DFT results

At the DFT (PBE) level, Sc8AlInN10 in #166 shows a lattice constant a of 3.191 Å, a unit-cell edge length c of 77.51 Å, a mass density of 4.674 g/cc, an average nearest-neighbor distance of 2.240 Å, a shortest Sc–neighbor distance in the first coordination shell of 2.230 Å and a longest Sc bond length in the first coordination shell of 2.262 Å.
According to PBE+U, MgLa2VO6 in #148 has a lattice constant a of 5.630 Å and a unit-cell edge length c of 13.39 Å.
At the DFT (PBEsol) level, TaVS5 in #107 (P = 2 GPa) shows a lattice constant a of 6.242 Å, a unit-cell edge length c of 10.76 Å, a mass density of 3.107 g/cc, an average nearest-neighbor distance of 2.190 Å, a shortest Ta–neighbor distance in the first coordination shell of 2.224 Å and a longest Ta bond length in the first coordination shell of 2.321 Å.
Experiment gives AgCrS2 (R3m) a = 3.488, c = 20.414 Å (4 K, diffraction). According to DFT (PBEsol), AgCrS2 in R3m has a lattice constant a of 3.475 Å, a unit-cell edge length c of 19.99 Å, a mass density of 5.338 g/cc, an average nearest-neighbor distance of 2.374 Å, a shortest S–neighbor distance in the first coordination shell of 2.354 Å and a longest S bond length in the first coordination shell of 2.643 Å.
At the DFT (PBEsol) level, Cd5S2Se2Te in #107 shows a lattice constant a of 3.956 Å, a unit-cell edge length c of 28.77 Å, a mass density of 6.724 g/cc and an average nearest-neighbor distance of 2.696 Å.
According to PBE+D3(BJ), Ga2TeSe in P-6m2 (+2.4% biaxial strain in the (0001) plane) has a lattice constant a of 4.032 Å, a unit-cell edge length c of 15.89 Å, a mass density of 5.136 g/cc, an average nearest-neighbor distance of 2.528 Å, a shortest Te–neighbor distance in the first coordination shell of 2.662 Å and a longest Te bond length in the first coordination shell of 2.662 Å.
In experiments on CdSO4 (Pmn21), a = 6.558, b = 4.698, c = 4.719 Å (diffraction, on the paper's own axes). In experiments on unstrained CdSO4 (Pmn21), the density is 4.69 g/cm³ (293 K). According to DFT (PBE), α-CdSO4 in Pmn21 (-1.5% uniaxial strain along [001]) has a lattice constant a of 6.628 Å, a unit-cell edge length b of 4.859 Å, a unit-cell edge length c of 4.813 Å, a mass density of 4.466 g/cc, an average nearest-neighbor distance of 1.622 Å and a shortest O–neighbor distance in the first coordination shell of 1.481 Å.
At the DFT (PBE) level, VMoGe4 in #180 shows a lattice constant a of 5.149 Å and a unit-cell edge length c of 13.00 Å.
According to DFT (PBE), TmSc2CoGe3 in C2/m has a lattice constant a of 10.26 Å, a unit-cell edge length b of 4.066 Å, a unit-cell edge length c of 13.17 Å and a conventional unit cell angle β of 109.4 deg.
According to DFT (PBEsol), Ba3Au2 in R-3 has a lattice constant a of 9.947 Å, a unit-cell edge length c of 18.85 Å, a mass density of 7.455 g/cc, an average nearest-neighbor distance of 3.307 Å, a shortest Au–neighbor distance in the first coordination shell of 3.286 Å and a longest Au bond length in the first coordination shell of 3.737 Å.
In experiments on Li2CdSnS4 (Pmn21), a = 7.955, b = 6.968, c = 6.489 Å (single crystal, 295 K, single-crystal X-ray diffraction, on the paper's own axes). According to DFT (r2SCAN), wurtz-stannite Li2CdSnS4 has a lattice constant a of 8.005 Å, a unit-cell edge length b of 6.978 Å, a unit-cell edge length c of 6.531 Å, a mass density of 3.398 g/cc, an average nearest-neighbor distance of 2.422 Å and a shortest Li–neighbor distance in the first coordination shell of 2.408 Å.
At the DFT-LDA level, YScAlN3 in #156 (under uniaxial strain of +1.2% in the [1-100] direction) shows a lattice constant a of 3.182 Å, a unit-cell edge length c of 7.638 Å, a mass density of 5.072 g/cc, an average nearest-neighbor distance of 2.187 Å, a shortest Y–neighbor distance in the first coordination shell of 2.326 Å and a longest Y bond length in the first coordination shell of 2.339 Å.
At the PBE+U level, CsRb2Fe2F9 in #194 shows a lattice constant a of 6.297 Å and a unit-cell edge length c of 14.93 Å.
At the DFT (PBEsol) level, PtNi3SiGe3 in #6 ((001) in-plane biaxial strain of -2.4%) shows a lattice constant a of 5.243 Å, a unit-cell edge length b of 3.396 Å, a unit-cell edge length c of 5.991 Å, a mass density of 9.608 g/cc, an average nearest-neighbor distance of 2.332 Å and a shortest Ge–neighbor distance in the first coordination shell of 2.285 Å.
According to DFT (PBEsol), TaSbO5 in Pm (-1.5% biaxial strain in the (001) plane) has a lattice constant a of 3.809 Å, a unit-cell edge length b of 3.777 Å, a unit-cell edge length c of 6.717 Å, a mass density of 6.749 g/cc, an average nearest-neighbor distance of 1.907 Å and a shortest Ta–neighbor distance in the first coordination shell of 1.869 Å.
At the rev-vdW-DF2 level, WMo3Se3Te5 in P3m1 shows a lattice constant a of 3.443 Å, a unit-cell edge length c of 27.41 Å, a mass density of 7.945 g/cc, an average nearest-neighbor distance of 2.656 Å, a shortest Te–neighbor distance in the first coordination shell of 2.715 Å and a longest Te bond length in the first coordination shell of 2.725 Å.